First-principles data

[DFT-r2SCAN] (10-12)-oriented Hf2CN surface (P63/mmc, hexagonal): work function = 3.58 eV
[HSEsol] PdCd7Ag16Ge8S32 (P1, triclinic): atomic volume = 22.1 Å3/atom
[DFT-r2SCAN] FeB3 (P-1, triclinic), without spin polarization: atomic volume = 7.4 Å3/atom
[DD-RSH-CAM, with the vacuum from r2SCAN] (0001)-oriented SrB2S4 surface (R-3, rhombohedral): DD-RSH-CAM ionization potential of the most stable surface = 8.26 eV, electron affinity (EA) from the DD-RSH-CAM hybrid functional = 3.36 eV
[DFT-r2SCAN] (001)-oriented W5TaTi4N10 surface (Cm, monoclinic): surface energy per unit area = 2.70 J/m2
[DFT-r2SCAN] Hg2Pd2Ba (I4/mmm, tetragonal): compression modulus = 64 GPa
[DFT-r2SCAN] Bi2Sn2O7 (P41212), (100) surface: surface energy per unit area = 0.99 J/m2
[r2SCAN+rVV10] Ti4In2O9 (P-1, triclinic): weighted surface energy of the Wulff shape = 0.43 J/m2, relative area of the most exposed facet family in the Wulff construction = 63 %, flatness of the equilibrium crystal shape = 3.6, equilibrium crystal shape (ECS) elongation = 1.02, Wulff shape sphericity Ψ = 0.67, formation energy of a 5 nm nanoparticle = -2.768 eV per atom
[r2SCAN+rVV10] InCsSe2 (C2/c, monoclinic): atomic volume = 36.4 Å3/atom
[DFT-r2SCAN] famatinite-type GaIn3As4 (I-42m, tetragonal): volumetric mass density = 5.50 g/cm³, decomposition energy ΔEd (compound minus competing phases) = 9 meV per atom, cohesive energy of the solid = 3.08 eV per atom
[DFT-r2SCAN] (11-1)-oriented Al2ZnSiN4 surface (Cm, monoclinic) (remark: may be polar): surface energy per unit area = 2.54 J/m2
[DFT-r2SCAN] IrPbSnGe (P21/c): shear modulus G = 33 GPa, elastic modulus = 87 GPa
[DFT-r2SCAN] (10-10)-oriented NiK2C2 surface (P-3m1, trigonal): r2SCAN E_ads(H2, molecular) = -0.08 eV
[DFT-r2SCAN] GaZrGe2 (Cmcm, orthorhombic): magnetic moment = 0.00 μB per atom
[DFT-r2SCAN] Sr4NaSiS4 (Ccce, orthorhombic): volumetric mass density = 3.28 g/cm³, decomposition energy ΔEd (compound minus competing phases) = 25 meV per atom, cohesive energy of the solid = 4.43 eV per atom
[r2SCAN+rVV10] Be4ZnSe4S (P21, monoclinic): atomic volume = 17.4 Å3/atom
[DFT-PBEsol] MgIn2Te4 (magnesium indium telluride) (P-42m, tetragonal): computed direct band gap = 0.81 eV
[DFT-r2SCAN] Ag3Mg2La3LiAs6 (P1, triclinic): computed VBM–CBM gap = 0.00 eV
[PBEsol ΔSCF, scaled to measurement] SrSiN2 (P21/c): est. first 4f-to-5d transition energy of Ce(III) in absorption = 3.16 eV
[DFT-r2SCAN] Cr6KTe8 (P-3, trigonal): magnetic moment = 1.40 μB per atom
[DFT-r2SCAN] HfNd2N3 (P-3m1, trigonal): atomic volume = 14.9 Å3/atom
[DFT-r2SCAN] RuReMo2NbTi2 (Pnma, orthorhombic): volumetric mass density = 10.25 g/cm³, decomposition energy ΔEd (compound minus competing phases) = 16 meV per atom, cohesive energy of the solid = 6.27 eV per atom, Fermi-level density of states = 0.34 per eV per atom
[DFT-r2SCAN] (111)-oriented Mg2KCs11Ge16 surface (P21, monoclinic) (remark: may be polar): surface energy per unit area = 0.22 J/m2
[HSE06+D3] PtPdRu8 (R3m, rhombohedral): computed VBM–CBM gap = 0.00 eV